{"formula": "Sr₄PbS₅", "sg": "I4/mmm, #139", "case": "Sb replacing S (next to 6 Sr), 1 of 25 replaced", "xc": "r2SCANh", "net spin magnetization integrated over the cell [μ_B]": 1, "highest spin moment of any atom [μ_B]": 0.527}
{"formula": "ZrSe₂", "sg": "R-3m, #166", "case": "sheet, 1L", "xc": "vdW-DF-cx", "calculated smallest valence-to-conduction band gap at the same k-point [eV]": 1.114, "experimental value": "bulk ZrSe2 (P-3m1): smallest direct gap = 1.61 eV"}
{"formula": "MgNb₂Ir₃", "sg": "P4/mmm, #123", "xc": "r2SCAN meta-GGA", "electronic density of states near the Fermi level (within about 0.2 eV) [states/eV per atom]": 0.767}
{"formula": "RhCo₆Pt", "sg": "P4/mmm, #123", "xc": "PET-OMat-S (machine-learned potential)", "mean atomic volume [Å3/atom]": 12.0}
{"formula": "L12 VRh₃", "case": "Na replacing vanadium, 1 of 8 replaced", "xc": "HSE06 hybrid DFT", "electronic density of states near the Fermi level (within about 0.4 eV) [states/eV per atom]": 0.500}
{"formula": "ZrTa₂NbN₄", "sg": "P4mm, #99", "xc": "DFT (PBEsol)", "electronic density of states near the Fermi level (within about 0.2 eV) [states/eV per atom]": 0.404, "G_Hill [GPa]": 151.0, "VRH-averaged elastic modulus E [GPa]": 392.3, "C11 [GPa]": 535.0, "C12 [GPa]": 313.3, "C13 [GPa]": 157.8}
{"formula": "NaICl₂", "sg": "R-3m, #166", "xc": "HSE06 hybrid DFT", "calculated maximum bandgap in the neighbourhood of the Fermi energy [eV]": 2.410, "calculated energy of the lowest unoccupied state relative to the highest occupied state [eV]": 2.410}
{"formula": "RbCl₂F(010) slab", "sg": "Cm, #8", "case": "4.6 Å thick film", "xc": "GAM", "remark": "doubtful: it includes the strain energy of another functional's geometry", "surface energy per unit area [J m⁻²]": 0.12}
{"formula": "beta-As₂Te₃", "sg": "R-3m, #166", "xc": "HLE16", "calculated maximum bandgap in the neighbourhood of the Fermi energy [eV]": 0.430, "calculated energy of the lowest unoccupied state relative to the highest occupied state [eV]": 0.430, "experimental value": "As2Te3 (monoclinic, C2/m): band gap = 1.0 eV (0 K)"}
{"formula": "InGaS₂", "sg": "Cm, #8", "xc": "DFT-LDA", "directionally averaged hole effective mass (harmonic mean) [m0]": 0.371}
{"formula": "HfPd₂Ag", "sg": "P4/mmm, #123", "xc": "r2SCAN+SOC", "mean atomic volume [Å3/atom]": 16.8}
{"formula": "Hf₂TaS₄Se₂", "sg": "C2/m, #12", "case": "sheet, 3 monolayers", "xc": "vdW-DF-cx", "electronic density of states near the Fermi level (within about 0.2 eV) [states/eV per atom]": 0.342}
{"formula": "BaZnBiSb(100) slab", "sg": "I4/mmm, #139", "case": "11.3 Å thick film", "xc": "HISS", "remark": "doubtful: it includes the strain energy of another functional's geometry", "surface energy per unit area [J m⁻²]": 0.58}
{"formula": "B1 AmP", "xc": "DFT (PBEsol)", "K_0 [GPa]": 84}
{"formula": "SnGe₃Se₃Te(11-20) slab", "sg": "R3m, #160", "case": "6.1 Å thick film", "xc": "HISS+SOC", "calculated bandgap energy [eV]": 1.32}
{"formula": "BaPt₄B₄", "sg": "I4/m, #87", "xc": "DFT (PBEsol)", "E_form [eV/atom]": -0.43}
{"formula": "BaCa₂MgSnSiO₈", "sg": "P3, #143", "xc": "DFT-LDA", "remark": "doubtful", "directionally averaged hole effective mass (harmonic mean) [m0]": 3.040}
{"formula": "TaMoSiC3", "sg": "P3m1", "case": "N substituting for C (next to 3 Mo and 1 Ta), 1 in 12", "xc": "HSE06 hybrid DFT", "substitution energy E_sub [eV]": -1.49}
{"formula": "Pd₂Bi(10-10) slab", "sg": "P-62m, #189", "case": "13.3 Å thick film", "xc": "HSE06 hybrid DFT", "remark": "doubtful: it includes the strain energy of another functional's geometry", "surface energy per unit area [J m⁻²]": 0.83}
{"formula": "Sc₄IrNi₂", "sg": "R-3m, #166", "case": "neutral H interstitial, 28-atom host supercell", "xc": "r2SCAN+SOC", "electronic density of states near the Fermi level (within about 0.4 eV) [states/eV per atom]": 0.518}
{"formula": "Mn₂NiO₈", "case": "Tc replacing Mn in a sheet, 1 of 6 replaced", "xc": "r2SCAN meta-GGA", "net spin magnetization integrated over the cell [μ_B]": 6, "highest spin moment of any atom [μ_B]": 1.540}
{"formula": "NiAs-type BaO", "sg": "P63/mmc", "case": "(11-20) surface, 15.0 Å film", "xc": "r2SCAN meta-GGA", "surface energy per unit area [J m⁻²]": 0.69}
{"formula": "BeTl₂GeTe₄", "sg": "I-42m, #121", "xc": "HSE06 hybrid DFT", "calculated smallest valence-to-conduction band gap at the same k-point [eV]": 0.927, "directionally averaged hole effective mass (harmonic mean) [m0]": 0.502}
{"formula": "ScPdSi(11-20) slab", "sg": "P-6m2, #187", "case": "6.3 Å thick film", "xc": "r2SCAN meta-GGA", "remark": "doubtful: the cells may differ in a second way, such as a distortion that only some of them made, so their differences needn't come from the stated change", "electronic density of states near the Fermi level (within about 0.2 eV) [states/eV per atom]": 0.523}
{"formula": "C15 Laves phase TaV₂", "case": "Ca replacing Ta, 1 of 8 replaced", "xc": "DFT (PBEsol)", "substitution energy E_sub [eV]": 3.95}
{"formula": "PbCd₅S₂Se₄", "sg": "Cm, #8", "case": "neutral vacancy on the Cd sublattice (site 2 of 5), 36-atom host supercell", "xc": "HSE06 hybrid DFT", "calculated maximum bandgap in the neighbourhood of the Fermi energy [eV]": 1.813, "calculated energy of the lowest unoccupied state relative to the highest occupied state [eV]": 1.813}
{"formula": "Zr₃Ti₂Zn", "case": "(110) film, roughly 9 Å in thickness, outermost Ti sites occupied by Mn", "xc": "r2SCAN meta-GGA", "electronic density of states near the Fermi level (within about 0.2 eV) [states/eV per atom]": 0.911}
{"formula": "Ga₃Al₂N₂Sb₃", "sg": "Cm, #8", "xc": "r2SCAN meta-GGA", "average distance d_avg from Sb to the 4 nearest atoms [Å]": 2.631}
{"formula": "Ta₃PbS₆", "sg": "P6₃/mcm, #193", "case": "neutral Pb-on-S antisite, 40-atom host supercell", "xc": "SOGGA", "electronic density of states near the Fermi level (within about 0.4 eV) [states/eV per atom]": 0.330}
{"formula": "Mg₈Bi", "sg": "I4/mmm, #139", "xc": "PET-OMat-S (machine-learned potential)", "remark": "without LO-TO splitting", "highest optical phonon frequency at Γ [cm⁻¹]": 230}
{"formula": "Zr₂SiGeO₈", "sg": "I-4m2, #119", "xc": "DFT-LDA", "mean atomic volume [Å3/atom]": 11.1}
{"formula": "Sc₆Te₂Se", "sg": "C2/m, #12", "xc": "r2SCAN meta-GGA", "cell length a [Å]": 11.53, "lattice parameter b [Å]": 3.864, "lattice parameter c [Å]": 9.261, "ρ [g/cm^3]": 4.868, "average nearest-neighbor distance [Å]": 2.787, "lattice angle β of the conventional cell [°]": 93.33}